DFT results

Nb2Rh2TlSb (I-42d, tetragonal) by PET-OMAD-S (machine-learned potential) → elastic stiffness coefficient c44 56.71 GPa, ν_VRH 0.336, longitudinal sound velocity v_l (polycrystalline) 4.776 km/s, shear sound speed (polycrystalline) 2.374 km/s, Debye temperature Θ_D from the average sound velocity 295.4 K
ordered Hg0.125Zn0.875S0.875Se0.125 (P3m1, trigonal) by Stillinger-Weber (force field) → elastic stiffness coefficient c44 22.36 GPa, ν_VRH 0.366, longitudinal sound velocity v_l (polycrystalline) 4.696 km/s, shear sound speed (polycrystalline) 2.156 km/s, Debye temperature Θ_D from the average sound velocity 263.5 K
HfTaCSi (R3m, rhombohedral) by SevenNet-l3i5 (machine-learned potential) → elastic stiffness coefficient c44 99.46 GPa, ν_VRH 0.302, longitudinal sound velocity v_l (polycrystalline) 4.970 km/s, shear sound speed (polycrystalline) 2.647 km/s, Debye temperature Θ_D from the average sound velocity 358.6 K
InGa2B2Sb5 (R3m, rhombohedral) by MACE-MPA-0 (machine-learned potential) → elastic stiffness coefficient c44 22.05 GPa, ν_VRH 0.318, estimated Vickers hardness (empirical correlation) 3.384 GPa, longitudinal sound velocity v_l (polycrystalline) 3.864 km/s, shear sound speed (polycrystalline) 1.997 km/s, Debye temperature Θ_D from the average sound velocity 224.3 K
MgRh2CoC (P4/mmm) by HSE06 (remark: doubtful: the run may have ended in a false, metastable or unconverged electronic or spin state) → elastic stiffness coefficient c44 -61.70 GPa
BaSrPb (P4/nmm), on the lattice of BaCaPb by PET-OMat-S (machine-learned potential) → elastic stiffness coefficient c44 10.60 GPa, ν_VRH 0.293, longitudinal sound velocity v_l (polycrystalline) 2.815 km/s, shear sound speed (polycrystalline) 1.523 km/s, Debye temperature Θ_D from the average sound velocity 147.2 K
ordered Mg0.4Hg0.2Zn0.4Se (I-4m2, tetragonal) by PET-OMat-S+D3(BJ) (machine-learned potential) → elastic stiffness coefficient c44 25.29 GPa, ν_VRH 0.349, longitudinal sound velocity v_l (polycrystalline) 3.920 km/s, shear sound speed (polycrystalline) 1.889 km/s, Debye temperature Θ_D from the average sound velocity 215.5 K
Ti4SnSiN2 (P-6m2) by PET-OMat-S (machine-learned potential) → elastic stiffness coefficient c44 120.0 GPa, ν_VRH 0.263, longitudinal sound velocity v_l (polycrystalline) 7.090 km/s, shear sound speed (polycrystalline) 4.020 km/s, Debye temperature Θ_D from the average sound velocity 559.6 K
RbBaCl3 (P4/mbm, tetragonal) by PET-OMAD-S (machine-learned potential) → elastic stiffness coefficient c44 7.29 GPa, ν_VRH 0.338
Zr4N3 (R-3m, rhombohedral) by PET-MAD-S 1.6 (machine-learned potential) → elastic stiffness coefficient c44 91.75 GPa, ν_VRH 0.246, longitudinal sound velocity v_l (polycrystalline) 6.609 km/s, shear sound speed (polycrystalline) 3.834 km/s, Debye temperature Θ_D from the average sound velocity 523.4 K
ordered In0.8Ga0.2P0.8Sb0.2 (R3m, rhombohedral) by PET-MAD-S 1.6 (machine-learned potential) → elastic stiffness coefficient c44 25.93 GPa, ν_VRH 0.295, estimated Vickers hardness (empirical correlation) 4.356 GPa, longitudinal sound velocity v_l (polycrystalline) 4.502 km/s, shear sound speed (polycrystalline) 2.426 km/s, Debye temperature Θ_D from the average sound velocity 271.3 K
Fe6GaSi (R-3m) by PET-OMat-S (machine-learned potential) → elastic stiffness coefficient c44 57.08 GPa, ν_VRH 0.326, longitudinal sound velocity v_l (polycrystalline) 5.625 km/s, shear sound speed (polycrystalline) 2.856 km/s, Debye temperature Θ_D from the average sound velocity 423.9 K
Sc4BP2 (I4/mmm, tetragonal) by PET-OMAD-S (machine-learned potential) → elastic stiffness coefficient c44 41.60 GPa, ν_VRH 0.248, longitudinal sound velocity v_l (polycrystalline) 6.952 km/s, shear sound speed (polycrystalline) 4.023 km/s, Debye temperature Θ_D from the average sound velocity 506.1 K
LiSr2AgP2 (P-6m2, hexagonal), cell parameters taken from LiBa2AgP2 by SevenNet-0 (machine-learned potential) → elastic stiffness coefficient c44 10.41 GPa, ν_VRH 0.289, longitudinal sound velocity v_l (polycrystalline) 3.429 km/s, shear sound speed (polycrystalline) 1.867 km/s, Debye temperature Θ_D from the average sound velocity 208.6 K
B3Al5As3Sb5 (R3m, rhombohedral) by PBEsol → elastic stiffness coefficient c44 31.89 GPa, ν_VRH 0.279, estimated Vickers hardness (empirical correlation) 5.336 GPa, longitudinal sound velocity v_l (polycrystalline) 5.010 km/s, shear sound speed (polycrystalline) 2.776 km/s, Debye temperature Θ_D from the average sound velocity 325.4 K
wurtzite HgTe by r2SCAN → elastic stiffness coefficient c44 11.06 GPa, ν_VRH 0.349, longitudinal sound velocity v_l (polycrystalline) 2.738 km/s, shear sound speed (polycrystalline) 1.320 km/s, Debye temperature Θ_D from the average sound velocity 134.2 K [measured: HgTe (F-43m): Poisson's ratio = 0.344 (isotropic average of measured elastic constants), longitudinal speed of sound = 2.76 km/s (298 K), Debye temperature = 141.5 K]
BaYTi2O6 (P4/mmm, tetragonal) by MACE-MPA-0 (machine-learned potential) → elastic stiffness coefficient c44 77.63 GPa, ν_VRH 0.287, longitudinal sound velocity v_l (polycrystalline) 7.258 km/s, shear sound speed (polycrystalline) 3.965 km/s, Debye temperature Θ_D from the average sound velocity 568.0 K
Ti2Nb2WRu3 (P4mm, tetragonal) by SevenNet-0 (machine-learned potential) → elastic stiffness coefficient c44 34.89 GPa, ν_VRH 0.419, longitudinal sound velocity v_l (polycrystalline) 5.036 km/s, shear sound speed (polycrystalline) 1.879 km/s, Debye temperature Θ_D from the average sound velocity 252.7 K
WPt5 (P4/mmm) by PET-OMat-S (machine-learned potential) → elastic stiffness coefficient c44 85.70 GPa, ν_VRH 0.354, longitudinal sound velocity v_l (polycrystalline) 4.165 km/s, shear sound speed (polycrystalline) 1.977 km/s, Debye temperature Θ_D from the average sound velocity 264.9 K
TiSnSe (P4/nmm, tetragonal) by PBEsol → elastic stiffness coefficient c44 26.71 GPa, ν_VRH 0.300, longitudinal sound velocity v_l (polycrystalline) 4.816 km/s, shear sound speed (polycrystalline) 2.575 km/s, Debye temperature Θ_D from the average sound velocity 317.0 K
ordered HgBe2Se0.5Te2.5 (P3m1, trigonal) by PBEsol → elastic stiffness coefficient c44 18.92 GPa, ν_VRH 0.309, longitudinal sound velocity v_l (polycrystalline) 3.610 km/s, shear sound speed (polycrystalline) 1.898 km/s, Debye temperature Θ_D from the average sound velocity 215.9 K
SrCd2N2 (P-3m1) by r2SCAN → elastic stiffness coefficient c44 61.07 GPa, ν_VRH 0.268, longitudinal sound velocity v_l (polycrystalline) 5.009 km/s, shear sound speed (polycrystalline) 2.821 km/s, Debye temperature Θ_D from the average sound velocity 365.8 K
NpF3 (P63/m) by PET-OMat-S+D3(BJ) (machine-learned potential) → elastic stiffness coefficient c44 29.35 GPa, ν_VRH 0.334, longitudinal sound velocity v_l (polycrystalline) 3.085 km/s, shear sound speed (polycrystalline) 1.539 km/s, Debye temperature Θ_D from the average sound velocity 204.8 K
FePd6Ir (P4/mmm, tetragonal) by MACE-MPA-0 (machine-learned potential) → elastic stiffness coefficient c44 109.7 GPa, ν_VRH 0.315, longitudinal sound velocity v_l (polycrystalline) 4.876 km/s, shear sound speed (polycrystalline) 2.536 km/s, Debye temperature Θ_D from the average sound velocity 343.7 K
ordered Ba0.5Sr0.5AgP (P-3m1, trigonal) by MACE-MPA-0 (machine-learned potential) → elastic stiffness coefficient c44 29.50 GPa, ν_VRH 0.255, longitudinal sound velocity v_l (polycrystalline) 4.173 km/s, shear sound speed (polycrystalline) 2.393 km/s, Debye temperature Θ_D from the average sound velocity 270.6 K
Fe4Co3Ni (I4/mmm) by MACE-MPA-0 (machine-learned potential) → elastic stiffness coefficient c44 139.6 GPa, ν_VRH 0.306, longitudinal sound velocity v_l (polycrystalline) 6.195 km/s, shear sound speed (polycrystalline) 3.277 km/s, Debye temperature Θ_D from the average sound velocity 480.5 K
Zr5Ru4In (P4/mmm, tetragonal) by PBEsol → elastic stiffness coefficient c44 69.78 GPa, ν_VRH 0.315, longitudinal sound velocity v_l (polycrystalline) 5.260 km/s, shear sound speed (polycrystalline) 2.734 km/s, Debye temperature Θ_D from the average sound velocity 348.7 K
Zr4C3P (R-3m) by PET-OMat-S (machine-learned potential) → elastic stiffness coefficient c44 147.1 GPa, ν_VRH 0.217, longitudinal sound velocity v_l (polycrystalline) 7.605 km/s, shear sound speed (polycrystalline) 4.569 km/s, Debye temperature Θ_D from the average sound velocity 619.0 K
ordered MgS0.25Se0.25Te0.5 (P-4m2, tetragonal) by SevenNet-l3i5 (machine-learned potential) → elastic stiffness coefficient c44 20.54 GPa, ν_VRH 0.320, longitudinal sound velocity v_l (polycrystalline) 4.213 km/s, shear sound speed (polycrystalline) 2.168 km/s, Debye temperature Θ_D from the average sound velocity 234.2 K
IrRu3Ge4 (R3) by PET-OMat-S (machine-learned potential) → elastic stiffness coefficient c44 44.87 GPa, ν_VRH 0.349, longitudinal sound velocity v_l (polycrystalline) 4.580 km/s, shear sound speed (polycrystalline) 2.208 km/s, Debye temperature Θ_D from the average sound velocity 300.9 K
Ni5AuIn9 (P31m, trigonal) by PET-OMat-S (machine-learned potential) → elastic stiffness coefficient c44 41.70 GPa, ν_VRH 0.306, longitudinal sound velocity v_l (polycrystalline) 3.951 km/s, shear sound speed (polycrystalline) 2.090 km/s, Debye temperature Θ_D from the average sound velocity 260.8 K
ordered MgSe0.8Te0.2 (I4/m, tetragonal) by PET-OMAD-S+D3(BJ) (machine-learned potential) → elastic stiffness coefficient c44 37.53 GPa, ν_VRH 0.228, longitudinal sound velocity v_l (polycrystalline) 5.184 km/s, shear sound speed (polycrystalline) 3.076 km/s, Debye temperature Θ_D from the average sound velocity 371.0 K